- anatase titanium(IV) oxide, (110) facet, 5.4 Å thick layer: PBE electron affinity χ 4.41 eV; vs experiment: TiO2 (anatase, I41/amd): electron affinity = 4.2 eV
- beta-lutetium disilicate, (110) facet, 5.3 Å thick layer: PBE electron affinity χ 2.79 eV
- In3Al2As5 in R3m, (11-20) surface, 4.2 Å film: r2SCAN electron affinity χ 3.53 eV
- SbGaSe2Te, two-dimensional structure: HSE06@PBE (remark: doubtful) electron affinity χ 4.18 eV
- Cs2CdF4 in I4/mmm, tetragonal, (001) facet, 22.3 Å thick layer: vdW-DF-cx electron affinity χ 1.73 eV
- wurtzite boron monophosphide in P63mc, hexagonal, (10-10) facet, 5.5 Å thick layer: PBEsol electron affinity χ 4.58 eV
- rock-salt RbF in Fm-3m, (001) surface, 14.4 Å film: PBE electron affinity χ 0.81 eV
- Ga2NAs in P3m1, trigonal, (11-20) facet, 5.4 Å thick layer: PBE electron affinity χ 4.55 eV
- Hf6S10TeSe, two-dimensional structure: LDA electron affinity χ 5.31 eV
- rock-salt NaCl in Fm-3m, (110) surface, 5.9 Å film: WC electron affinity χ 1.95 eV; vs experiment: NaCl (Fm-3m): electron affinity = 0.8 eV (published photoelectric threshold minus luminescence-excitation gap)
- ScYN2 in P4/mmm, (110) surface, 11.7 Å film: PBE electron affinity χ 3.15 eV
- zinc(II) bromide, two-dimensional structure: HSE06 electron affinity χ 3.15 eV